Crystal, Symmetry, Functional, Result, measured
Au2IrY3Zn3, P-62m, r2SCAN, K0 97 GPa, -
ScRh3, I4/mmm, r2SCAN, cell volume per atom 14.8 Å3/atom, ScRh3 (Pm-3m): volume = 14.93 Å³/atom (diffraction)
Ca2Ga3Ni4Zn, P-4m2, r2SCAN, cell volume per atom 16.4 Å3/atom, -
CoGa2Ir, Fm-3m, r2SCAN, density of states at the Fermi level with spin-orbit coupling 0.26 per eV per atom, -
B4Ir5Ru, C2/m, r2SCAN, worst-axis ρ0λ 11.3 ×10⁻¹⁶ Ω m², -
C12H20Cl2PtS2, P2_1/c, r2SCAN+rVV10, mean Bader charge on platinum atoms 0.43 e; mean Bader charge on carbon atoms -0.02 e; mean Bader charge on hydrogen atoms 0.04 e; mean Bader charge on sulfur atoms 0.03 e; mean Bader charge on chlorine atoms -0.53 e, -
C6H12N6O10Zn, P-1, r2SCAN + SOC, spin splitting of the valence band 0.00 meV; spin-splitting parameter α of the valence band 0.00 eV Å; conduction-band spin splitting 0.00 meV; spin-splitting strength α in the conduction band 0.00 eV Å, -
K2Sn2Se5, C2/c, r2SCAN + SOC, spin splitting of the valence band 0.00 meV; spin-splitting parameter α of the valence band 0.00 eV Å; conduction-band spin splitting 0.00 meV; spin-splitting strength α in the conduction band 0.00 eV Å, -
CaIn2Sb2, R-3m, r2SCAN+rVV10, "plasma energy ħω_p 0.95 eV; root-mean-square Fermi velocity 5.43 ×10⁵ m/s; electrical resistivity times electron MFP 305 ×10⁻¹⁶ Ω m²; minimum plasma frequency 0.77 eV; ωp,max 1.22 eV; best-axis ρλ 205 ×10⁻¹⁶ Ω m²", -
BGSe, Pc, r2SCAN+rVV10, elastic stiffness constant C46 0.1 GPa, -
MnMoTa2, Pmma, r2SCAN, reflectance at 450 nm 57 %; reflectance at 550 nm 58 %; reflectance at 633 nm 56 %; reflectance at 650 nm 56 %, -
KPaPdSe3, Cmcm, r2SCAN+rVV10, E above hull 0.0 meV atom⁻¹; cohesive energy 4.80 eV/atom; mass per unit volume 6.65 g cm⁻³; formation energy with SOC -1.414 eV/atom, -